Compound; Symmetry; System; Theory; Remark; Result; lab value
NaLaIn2I6; R3, rhombohedral; uniaxially strained by -4.5% along [0001], zero transverse strain; DFT (r2SCAN); -; "hole conductivity effective mass (directional harmonic mean) 1.667 mₑ; strain energy per atom 4.367 meV per atom; uniaxial stress σ (positive in tension) -0.696 GPa"; -
TiW2S8; P-3m1, trigonal; -; MS0; -; hole conductivity effective mass (directional harmonic mean) 0.757 mₑ; -
Mg2Cd2HgTe5; Cm, monoclinic; under biaxial strain of +2% in the (001) plane, other dimensions fixed; DFT (LDA); -; hole conductivity effective mass (directional harmonic mean) 0.213 mₑ; -
Mg6Te5Se; C2/m, monoclinic; +1.2% [001]/[010] shear strain; revTPSS; doubtful; hole conductivity effective mass (directional harmonic mean) 0.351 mₑ; -
Sn4Mg4Te3Se5; Cmm2; -; DFT (LDA); -; hole conductivity effective mass (directional harmonic mean) 0.236 mₑ; -
C6H2Br2N2O; P212121, orthorhombic; under 2 GPa; r²SCAN+D3(BJ); doubtful; hole conductivity effective mass (directional harmonic mean) 6.011 mₑ; -
Sr5N2Se2; C2/m, monoclinic; under 8 GPa; DFT-PBEsol; -; hole conductivity effective mass (directional harmonic mean) 0.766 mₑ; -
C3H9ClSi; P21/m, monoclinic; under 1.5 GPa; r²SCAN+rVV10; doubtful; hole conductivity effective mass (directional harmonic mean) 1.611 mₑ; -
CaPb2Te3; Immm, orthorhombic; -1% [010] uniaxial strain; DFT (r2SCAN); -; "hole conductivity effective mass (directional harmonic mean) 0.183 mₑ; strain energy per atom 1.210 meV per atom; uniaxial stress σ (positive in tension) -1.121 GPa"; -
chalcopyrite magnesium germanium diarsenide; -; -; WC; -; hole conductivity effective mass (directional harmonic mean) 0.112 mₑ; -
TlGaTe2; Ama2; on the lattice of CsGaTe2; mBJ; -; hole conductivity effective mass (directional harmonic mean) 0.884 mₑ; unstrained TlGaTe2 (I4/mcm): hole mass 0.73 m_e (Hall effect analysis)
InAl7As7P; Cm, monoclinic; under biaxial strain of +3% in the (100) plane, other dimensions fixed; DFT-PBEsol; -; "hole conductivity effective mass (directional harmonic mean) 0.201 mₑ; strain energy per atom 21.25 meV per atom; direction-averaged in-plane stress σ_ip (positive for tension) 4.627 GPa"; -